1. MnSeTe in P21/c: GGA-PBEsol density of electronic states g(E) within roughly 0.4 eV on either side of the Fermi level 0.684 states/eV per atom, spin polarization around the Fermi energy 7.81 %, largest atomic spin magnetic moment 3.137 Bohr magnetons
2. PbBi2Te4 in I-4m2: PET-OMat-S (machine-learned potential) lowest optical phonon frequency at Γ (imaginary shown as negative) -78.27 1/cm
3. ordered Si0.5Sn0.5 in P63mc, at a pressure of 2 GPa: r²SCAN calculated density 4.618 g/cm³, average nearest-neighbor distance 2.575 Å, minimum pair distance r_min around Sn sites 2.575 Å
4. ordered PdGe0.5Si0.5 in Pm: PET-OMat-S (machine-learned potential) bulk modulus B_0 129 GPa
5. SnSi2GeO8 in C2, +2.4% uniaxial deformation along [010]: GGA-PBEsol first-shell O bond distance (max.) 1.745 Å, average strain perpendicular to the loading direction -0.328 %
6. cubic aluminium nitride in F-43m: MEAM (force field) (remark: without LO-TO splitting) maximum zone-center phonon frequency (no LO-TO splitting) 805 1/cm; vs experimental value: AlN (F-43m): highest zone-centre phonon = 646 cm⁻¹ (film, infrared spectroscopic ellipsometry)
7. Mn2AsCl in P-6m2: LDA electron effective mass 2.21 m0
8. PbAl2Te4 in I422: SCAN E_f -0.44 eV/atom
9. CrCoNi2B4 in Pm, (001) in-plane biaxial strain of +1.5%: LDA density of electronic states g(E) within roughly 0.2 eV on either side of the Fermi level 0.458 states/eV per atom
10. SrFI in P4/nmm: GGA-PBE average volume per atom 30.0 Å3/atom
11. IrPtSi2 in P21/m, +1.5% biaxial strain in the (010) plane, other dimensions held: GGA-PBEsol density of electronic states g(E) within roughly 0.2 eV on either side of the Fermi level 0.141 states/eV per atom, E_strain 10.29 meV per atom, average in-plane normal stress (+ tensile, − compressive) 7.340 GPa
12. Li3In in Fm-3m: LDA average volume per atom 16.8 Å3/atom
13. Rb4PtPdF12 in R-3m, -0.8% biaxial strain in the (0001) plane: PET-OMat-S (machine-learned potential) average volume per atom 18.7 Å3/atom
14. ordered Zr0.8Ti0.2N in R-3m: PET-OMat-S (machine-learned potential) bulk modulus B_0 240 GPa
15. ordered PbSi1.5Ge2.5 in I-4m2: rev-vdW-DF2 density of electronic states g(E) within roughly 0.2 eV on either side of the Fermi level 0.094 states/eV per atom, Voigt–Reuss–Hill shear modulus 30.90 GPa, Young's modulus E in the Hill approximation 77.31 GPa, elastic modulus C11 97.63 GPa, elastic modulus C12 25.80 GPa, elastic modulus C13 34.50 GPa
16. Au8O3S in P-42m: LDA electron effective mass 0.61 m0